First-principles data

compound  space group  system  theory  remark  result  experiment
KMo2AgC2  P-6m2, no. 187  -  RPBE  -  E_form 0.5 eV atom⁻¹  -
HfZrTi2O8  Pm, no. 6  -  DFT-LDA  -  calculated energy gap 2.8 eV  -
CdHgSSe  R3m, no. 160  (0001)-plane biaxial strain: -1%  DFT (PBEsol)  -  min. optical phonon freq. at Γ (imag. as negative) 28.05 1/cm  -
hexagonal diamond Si  P63/mmc, no. 194  (0001)-plane biaxial strain: +2.4%  DFT (PBEsol)  -  min. optical phonon freq. at Γ (imag. as negative) 94.17 1/cm  -
Ge3Si7  Imm2  +1.6% biaxial strain in the (001) plane  optB86b-vdW  doubtful: the gap is so narrow that the bands may be inverted  electron effective mass m* 0.24 m0  -
ScTiIr6B  F-43m, no. 216  -  MACE-MPA-0 (machine-learned potential)  -  min. optical phonon freq. at Γ (imag. as negative) 90.63 1/cm  -
Nb2VCo6Ni3  P63mc, no. 186  -  DFT (PBE)  -  E_form -0.1 eV atom⁻¹  -
MgCd2PAs  P3m1, no. 156  +3.6% axial strain in the [11-20] direction  MACE-MPA-0 (machine-learned potential)  -  strain energy E_s 2.255 meV/atom; uniaxial stress σ (positive in tension) 0.923 GPa  -
Cd2LaTaN4  I-4m2  on the lattice of Ca2LaTaN4  WC  -  near-Fermi-level density of states (DOS, window half-width ≈ 0.2 eV) 0.051 states/eV per atom  -
VCrN2  Pmm2, no. 25  -  DFT (PBE)  -  E_form -0.8 eV atom⁻¹  -
PbSrSn2O6  P4/mmm, no. 123  -  DFT (PBEsol)  -  electron effective mass m* 0.19 m0  -
Fe2CoPd3Ni2  Pmmm, no. 47  (100)-plane biaxial strain: -1.5%  EAM (force field)  -  volume 13 Å3/atom  -
Hf2N2S  P63/mmc, no. 194  -  PET-MAD-S 1.6 (machine-learned potential)  -  isotropic shear modulus μ (Hill approximation) 61.95 GPa; Young's modulus (Voigt–Reuss–Hill average) 165.6 GPa; stiffness matrix element C11 270.7 GPa; stiffness matrix element C12 168.7 GPa; stiffness matrix element C13 93.35 GPa; stiffness matrix element C33 275.8 GPa  -
W2Mo2S5Se3  P3m1, no. 156  -  hybrid DFT (HSE06)  -  calculated E_g^dir 1.291 eV  -
Ni2ReSn  Fm-3m, no. 225  -  DFT-LDA  -  net magnetic moment μ 0.0 μB per atom  -
rock-salt YAs  Fm-3m  -0.75% uniaxial strain along [001]  DFT (PBEsol)  without LO-TO splitting  ω_max(Γ) 200 1/cm  -
GeScSb3Te7  P3m1  -  DFT-LDA  -  calculated E_g^dir 0.277 eV  -
HgZnOSe  P3m1, no. 156  -  DFT (PBE)  -  near-Fermi-level density of states (DOS, window half-width ≈ 0.2 eV) 0.313 states/eV per atom; ⟨v_F⟩ 2.826 10⁵ m/s  -
Ge3C2Si  P63/mmc, no. 194  -  PET-OMAD-S (machine-learned potential)  -  min. optical phonon freq. at Γ (imag. as negative) -49.81 1/cm  -
PbCd3S4  R3m, no. 160  -  DFT (PBE)  -  crystal density 4.928 g cm⁻³; mean nearest-neighbour distance 2.604 Å; a 4.234 Å; unit cell dimension c 43.79 Å; mean distance between the S site and its first-shell neighbors 2.623 Å  -
Sn2SSe3  Pm, no. 6  +2.4% axial strain in the [001] direction  PBE+D3(BJ)  -  volume 25 Å3/atom  -
trigonal Te  P3121  at 3 GPa  PBE+D3(BJ)  -  volume 30 Å3/atom  Te (P3121) at ambient pressure: volume 34.00 Å³/atom (diffraction)
C15 TiCo2  Fd-3m, no. 227  -  DFT (PBEsol)  -  a 6.563 Å; crystal density 7.787 g cm⁻³; mean nearest-neighbour distance 2.454 Å; shortest Co–neighbor distance in the first coordination shell 2.321 Å; longest center-to-vertex distance in the Co coordination polyhedron 2.321 Å  a = 6.691 Å (TiCo2(c), cubic)
Hf3ZrO8  P-42m, no. 111  -2% axial strain in the [001] direction  PET-OMat-S+D3(BJ) (machine-learned potential)  -  strain energy E_s 4.119 meV/atom; uniaxial stress σ (positive in tension) -6.175 GPa  -
InBeN  P21/c, no. 14  -  DFT (PBEsol)  -  average nearest-neighbor distance at the 11-coordinate In site 2.887 Å  -
Cs4HfPbCl12  R-3m  -  PET-OMat-S (machine-learned potential)  -  E_form -1.9 eV atom⁻¹  -
Ge3Si3N8  Pm  -  HSE06@PBE  -  calculated E_g^dir 4.910 eV  -
Nb2S3Se  -  sheet  DFT (PBEsol)  -  E_form -1.1 eV atom⁻¹  -
ScInN2  P4/mmm  -0.5% uniaxial strain along [110]  DFT-LDA  without LO-TO splitting  ω_max(Γ) 524 1/cm  -
ZrGa2-type TiAl2  -  +1.2% axial strain in the [100] direction  WC  -  near-Fermi-level density of states (DOS, window half-width ≈ 0.2 eV) 0.461 states/eV per atom  -
rutile TiO2  P42/mnm, no. 136  [110]–[001] shear strain: +1.8%  GFN1-xTB (tight binding)  -  electron effective mass m* 1.16 m0  unstrained TiO2 (anatase, I41/amd): electron mass 1 m_e (approximate)
hexagonal ZnS  -  -  PET-MAD-S 1.6 (machine-learned potential)  -  volume 20 Å3/atom  volume 19.81 Å³/atom (diffraction)